Calculated properties

At the LDA level, PtCo₂PdNi₄ (P4̄m2, #115) (remark: doubtful: it includes the strain energy of another functional's geometry) shows a heat of formation of 0.01 eV/atom.

According to TM, Sn₂S₃Se (P1̄, #2) (remark: doubtful: it includes the strain energy of another functional's geometry) has a heat of formation of -0.54 eV/atom.

According to r2SCAN, InSc₇N₈ (R3̄m, #166) has a heat of formation of -1.92 eV/atom.

At the BLYP level, MgZn₃Se₄ (P4̄m2, #115) shows a heat of formation of -0.98 eV/atom.

At the r2SCAN+D3(BJ) level, CCl3F3Si (C2/m) shows a heat of formation of -1.59 eV/atom.

According to r2SCAN, ScAgO2 (P3m1) has a heat of formation of -2.43 eV/atom.

At the r2SCAN+D3(BJ)-ATM+SOC level, Ca₂IrRhZn₄ (Amm2, #38) (remark: doubtful: it includes the strain energy of another functional's geometry) shows a heat of formation of -0.40 eV/atom.

At the PET-OMat-S (machine-learned potential) level, AgIrRh₄Ni₂Al₈ (Imm2, #44) shows a heat of formation of -0.78 eV/atom.

According to TM, Ge2Ga2Se5 (P-3m1) (remark: doubtful: it includes the strain energy of another functional's geometry) has a heat of formation of -0.35 eV/atom.

At the PBEsol level, LaBiO₄ (C2/c, #15) shows a heat of formation of -2.08 eV/atom.

At the r2SCAN level, Hf₃C₂ (P4/mbm, #127) shows a heat of formation of -0.40 eV/atom.

At the r2SCAN+rVV10 level, Mo₂AlC MAX phase (remark: doubtful: it includes the strain energy of another functional's geometry) shows a heat of formation of -0.20 eV/atom.

At the OFR2 level, LiCoSe2 (R-3m) shows a heat of formation of -0.68 eV/atom.

According to r2SCAN, Sr₅B₃O₉F (Cm, #8) has a heat of formation of -3.20 eV/atom.

At the PBEsol level, KUF₆ (R3̄, #148) shows a heat of formation of -3.37 eV/atom. As measured, KUF6 (C2/m) has a formation enthalpy of -2715 kJ/mol (298.15 K, solution calorimetry).

According to SevenNet-l3i5 (machine-learned potential), tetragonal perovskite potassium niobate has a heat of formation of -2.45 eV/atom. When KNbO3 (orthorhombic perovskite, Amm2) is measured, the formation enthalpy is -1336 kJ/mol (powder, 298 K, oxide melt solution calorimetry with thermochemical cycle).

According to MACE-MPA-0 (machine-learned potential), In₆O (R3̄m, #166) has a heat of formation of -0.21 eV/atom.

At the MACE-MPA-0 (machine-learned potential) level, Ti2CoNi2Si4 (P-3m1) shows a heat of formation of -0.49 eV/atom.

At the r2SCAN level, Cr₂Ir₂Co₂GaSi (P4̄m2, #115) shows a heat of formation of -0.35 eV/atom.

According to r2SCAN, Ca5Au4In (P4/mmm) has a heat of formation of -0.77 eV/atom.

At the r2SCAN level, Sc₂Ge₂O₇ (scandium pyrogermanate) (C2/c, #15) shows a heat of formation of -2.79 eV/atom.

According to r2SCAN, M-yttrium tantalate (remark: doubtful: it includes the strain energy of another functional's geometry) has a heat of formation of -3.60 eV/atom. Measurements on it find a formation enthalpy of -2067 kJ/mol (powder, 298 K, oxide melt solution calorimetry).

According to PBEsol, Mn₃S₂Te (P6₃mc, #186) has a heat of formation of -0.19 eV/atom.

According to mBEEF, MnCu₂ (Cmcm, #63) (remark: doubtful: it includes the strain energy of another functional's geometry) has a heat of formation of -0.05 eV/atom.

At the AM05 level, Ag₂F₃ (R3̄c, #167) (initial symmetry R3̄) (remark: doubtful: it includes the strain energy of another functional's geometry) shows a heat of formation of -0.96 eV/atom.

At the PBEsol level, Sc₂GeTe₄ (Fd3̄m, #227) shows a heat of formation of -0.82 eV/atom.

At the rev-vdW-DF2 level, In2GaTe2S (P4mm) shows a heat of formation of -0.15 eV/atom.

According to RPA@PBEsol, Ti3Ga (I4/mmm) (remark: doubtful: it includes the strain energy of another functional's geometry) has a heat of formation of -0.32 eV/atom.

At the SevenNet-l3i5 (machine-learned potential) level, Ti₅In₂Sn (I4/mmm, #139) shows a heat of formation of -0.26 eV/atom.

At the PBEsol level, Al5Ga3As6Sb2 (Cm) shows a heat of formation of -0.28 eV/atom.

At the PBEsol level, NdIrInGa₄ (P4/mmm, #123) shows a heat of formation of -0.57 eV/atom.

According to PBEsol, BaAg₂ZnSi (Imm2, #44) has a heat of formation of -0.18 eV/atom.